DFT results

Within DFT (r2SCAN), K4NiP2 (R-3m) (remark: not the ground state) is found to have a magnetic moment per atom of 0.3 μB per atom. Ni3FeV2 (P4/mmm, tetragonal) (at the lattice parameters of Mn2FeNi3) was studied in hybrid DFT (HSE06), where its magnetic moment per atom equals 0.6 μB per atom. Within AM05, Mn2HgC (R-3m) is found to have a magnetic moment per atom of 1.1 μB per atom. Within hybrid DFT (HSE06), CsMnFeCl6 (P-31c) (remark: not the ground state) is found to have a magnetic moment per atom of 1.1 μB per atom. CeSF (P63/mmc, hexagonal) was studied in PBEsol+SOC, where its magnetic moment per atom equals 0.3 μB per atom. Within hybrid DFT (HSE06), CuUP2 (I4/mmm, tetragonal) is found to have a magnetic moment per atom of 0.5 μB per atom. In the lab, it shows a saturation moment per atom of 0.245 μB (single crystal, magnetisation). Co5Ag3 (P3m1) (spins ferromagnetic) was studied in DFT (PBEsol), where its magnetic moment per atom equals 1.0 μB per atom. Within DFT (PBEsol), MnRb3O4 (I-42m, tetragonal) (under an applied pressure of 1 GPa) is found to have a magnetic moment per atom of 0.2 μB per atom.